Computed values

compound; symmetry; case; theory; bulk modulus K [GPa]; measured
Ga2FeMn; P4/mmm; -; r2SCAN; 122; -
In2BiSe4; Imma; -; r2SCAN+rVV10; 53; -
MnBaP2O7; P-1; -; r2SCAN+U; 60; -
Rh5Fe2Ge; P4/mmm; -; r2SCAN; 227; -
Zn2HgSeS2; Cmc21; -; r2SCAN+rVV10; 70; -
InLa4Sb2; I-42d; -; r2SCAN+rVV10; 53; -
L11 PtPd; -; -; r2SCAN; 210; -
GaPr4Ge3; Pmm2; -; PBEsol; 72; -
Bi2CaSe4; Pm; -; r2SCAN; 25; -
B2 MoTa; -; -; r2SCAN; 241; -
perovskite AlTi3C; -; non-spin-polarized; r2SCAN; 162; AlTi3C (Pm-3m): bulk modulus = 140.4 GPa (powder)
Zr5C3As2; R-3m; -; r2SCAN; 180; -
cubic perovskite BaRuO3; Pm-3m; -; r2SCAN; 176; -
Mn6Ni16Si7; Fm-3m; -; r2SCAN; 180; -
1T-HfTe2; P-3m1; -; r2SCAN+D4; 24; -
VLaN3; P21/c; -; r2SCAN; 95; -
Hf4Se; P2/c; -; r2SCAN; 105; -
MnFe2B4; Immm; -; r2SCAN; 233; -
Co2Y3Ge7; Cmmm; -; r2SCAN; 104; -
Mn2Cu3Sr4O4S4; Ibam; -; r2SCAN; 93; -
Ga2SrBr6; R3; -; r2SCAN+rVV10; 9; -
PdCa3; Pnma; -; r2SCAN; 29; -
V4Na3O12; P1; -; r2SCAN; 61; -
SnBa5I5; C2/m; -; r2SCAN; 17; -
Ti3Se4; P63/m; -; r2SCAN; 56; -
Mg3ZnSe4; I-42m; -; r2SCAN; 53; -
Zr3ScN4; R-3m; -; r2SCAN; 249; -
pyroxene-type iron metagermanate; -; -; r2SCAN+U; 125; FeGeO3 (phase not stated): bulk modulus = 90 GPa
SnRbS3; P-1; -; r2SCAN+rVV10; 21; -
Ti2CN; R-3m; -; r2SCAN; 281; -
Nb2Ru3Zn; Cmmm; -; r2SCAN; 238; -
Hf2AcN3; P-3m1; -; r2SCAN; 190; -